According to HSE, orthorhombic ordered Mg$_{0.5}$Zn$_{0.5}$Ga$_{2}$O$_{4}$ in Amm2, orthorhombic has an energy at which optical absorption first reaches 10 per micrometre of 5.523 eV, a reflectance (589 nm) of 9.857 %, a 589 nm refractive index of 1.915, an optical constant k at λ = 589 nm of 0.000, a 193 nm refractive index of 2.192 and an optical constant k at λ = 193 nm of 0.268. Measurements on Mg0.5Zn0.5Ga2O4 (alloy, spinel, Fd-3m) find a refractive index of 1.935 (single crystal, at 800 nm, ellipsometry). At the HSE level, orthorhombic AuPd$_{4}$In in Cmmm, orthorhombic (remark: doubtful: it relaxed to a cell whose proportions differ from the given one's by over 8%) shows a calculated band gap E$_{g}$ of 0.00 eV. According to LDA, orthorhombic Sr$_{3}$Al$_{2}$Ge$_{2}$ in Immm, orthorhombic has an average DOS within approximately ±0.2 eV of the Fermi level of 0.289 states/eV per atom. At the r²SCAN level, trigonal TiW$_{2}$TaCo$_{8}$ in P3m1, trigonal shows a volume of 12.5 Å³/atom. At the r²SCAN level, MnCo4Ga3 in Pmmm (+2.4% biaxial strain in the (100) plane) (remark: doubtful) shows an average DOS within approximately ±0.2 eV of the Fermi level of 0.420 states/eV per atom, a spin polarisation of the electronic states near the Fermi level of 35.78 % and a largest local magnetic moment (spin contribution) of 3.325 μ_B. At the rVV10 level, C4H4N8O2 in P21/c (+1.2% uniaxial strain along [001]) shows a hole effective mass (harmonic mean over directions) of 3.144 m₀. According to MS1, FePd8 in I4/mmm (spins ferromagnetic) (remark: doubtful: it includes the strain energy of another functional's geometry) has a formation energy from the elements of -0.11 eV per atom. At the GGA-PBEsol level, tetragonal ordered Ba$_{0.75}$Ca$_{0.25}$Se in P4/mmm, tetragonal shows a formation energy from the elements of -2.01 eV per atom. According to r2SCAN+D3(BJ)-ATM, Pd5Cu3 in C2/m has a formation energy from the elements of 0.00 eV per atom. At the PET-MAD-S 1.6 (machine-learned potential) level, rhombohedral tin diselenide (SnSe$_{2}$) in R$\bar{3}$m, rhombohedral (remark: doubtful: it includes the strain energy of another functional's geometry) shows a formation energy from the elements of -0.41 eV per atom. In experiments on SnSe2 (P-3m1), the formation enthalpy is -124.7 kJ/mol (298 K). At the EAM (force field) level, cubic titanium trialuminide ((001)-plane biaxial strain: +1.5%) shows a volume of 16.8 Å³/atom. At the r²SCAN level, IrAgZnGa in F-43m shows a volume of 14.7 Å³/atom. At the rev-vdW-DF2 level, monoclinic SrVI$_{4}$ in P2/m, monoclinic shows a formation energy from the elements of -1.34 eV per atom. According to HSE06+D3, C6Al2Cl10N2S4 in P-1 (at 0.5 GPa) has a volume of 21.9 Å³/atom. When C6Al2Cl10N2S4 (P-1) at ambient pressure is measured, the volume is 22.63 Å³/atom (293 K, diffraction). At the vdW-DF2 level, rhombohedral In$_{7}$N$_{2}$P$_{2}$Sb$_{3}$ in R3m, rhombohedral shows an average DOS within approximately ±0.4 eV of the Fermi level of 0.147 states/eV per atom. At the BEEF-vdW level, orthorhombic Cu$_{2}$NiSn$_{3}$ in Cmmm, orthorhombic shows an average DOS within approximately ±0.2 eV of the Fermi level of 0.466 states/eV per atom.